Compound & Symmetry & Case & experiment & Theory & Remark & E_vac − E_VBM [eV] \\
\hline
tetragonal Cu2GaBS4(100) surface & I-4 & 10.2 Å thick film & - & PBE+D3(BJ) & - & 5.44 \\
orthorhombic ordered In0.5Sc0.5N(010) surface & Pna2_1 & 10.6 Å thick film & - & DFT (PBE) & - & 4.47 \\
trigonal Si3GeSn2(11-20) surface & P3m1 & film thickness: 6.2 Å, termination: H & - & PBE+D3 & - & 4.77 \\
ordered AsSbSe0.5Te0.5S2 & - & nanosheet & - & DFT (PBEsol) & doubtful & 5.43 \\
cubic InP(110) surface & F-43m & 6.3 Å thick film & ionisation energy = 5.85 eV ((110) face, photoemission) & HSE06@PBE & - & 5.62 \\
lonsdaleite (C) & P63/mmc & (10-11) surface, 12.5 Å film, hydrogen-capped & - & optB88-vdW & - & 3.34 \\
rhombohedral ordered In0.5Ga0.5S0.5Se0.5 & R3m & nanosheet, 3 monolayers & - & DFT-LDA & doubtful & 6.28 \\
rhombohedral Be3CdS3Se(11-20) surface & R3m & 9.0 Å thick film & - & DFT (PBE) & - & 5.36 \\
orthorhombic Ag2S(100) surface & Cmcm & 4.6 Å thick film & - & DFT (PBEsol) & - & 5.60 \\
rhombohedral ordered Cd0.4Zn0.6S0.8Se0.2(11-20) surface & R3m & 8.0 Å thick film & - & DFT (PBE) & - & 6.07 \\
PbFCl-type YOCl(100) surface & - & 9.8 Å thick film & - & revPBE & - & 5.83 \\
galena (PbS) & Fm-3m & (110) surface, 12.5 Å thick film & PbS (Fm-3m): ionisation energy = 5 eV (photoemission threshold) & MS2 & - & 4.60 \\
cuprite (Cu2O) & - & (111) surface, 12.2 Å thick film & ionisation energy = 5.78 eV ((111) face, 90 K, 6 eV laser photoemission) & PBEsol+U & - & 5.22 \\
monoclinic Bi4PO4Cl(010) surface & C2/m & 3.9 Å thick film & - & DFT (PBE) & - & 4.65 \\
wurtzite ZnTe(11-20) surface & - & 6.5 Å thick film & ZnTe (cubic): ionisation energy = 5.76 eV (298 K, photoelectric threshold) & WC & - & 5.53 \\
monoclinic CaV2O6(010) surface & C2/m & 7.3 Å thick film & - & DFT (PBE) & - & 7.22 \\
monoclinic LaTaO4(010) surface & C2/c & 5.7 Å thick film & - & DFT (PBEsol) & - & 6.82 \\
HfSiO4 & I41/amd & (110) surface, 11.7 Å film & - & DFT (PBE) & - & 7.87 \\
2H-SnS2 & P-3m1 & nanosheet, 2 monolayers & SnS2 (P-3m1): ionisation energy = 6.44 eV (single crystal, 300 K, slight surface contamination, possible band bending, XPS) & PBEsol+D3 & - & 6.65 \\
SnSiO4 & I-4 & (100) surface, 5.3 Å film & - & HSE06 hybrid DFT & - & 8.98 \\
monoclinic Pb3Se2Te(010) surface & C2/c & 13.2 Å thick film & - & AM05 & - & 4.64 \\
monoclinic ZrSn3S8 & C2/m & nanosheet, 2 monolayers & - & PBE0@PBE & - & 7.59 \\
monoclinic ordered LiGa0.5Al0.5O2(010) surface & C2/m & 7.2 Å thick film & - & DFT (PBE) & - & 5.83 \\
hexagonal MgS(10-10) surface & P6_3mc & 6.9 Å thick film & - & DFT (PBEsol) & - & 6.15 \\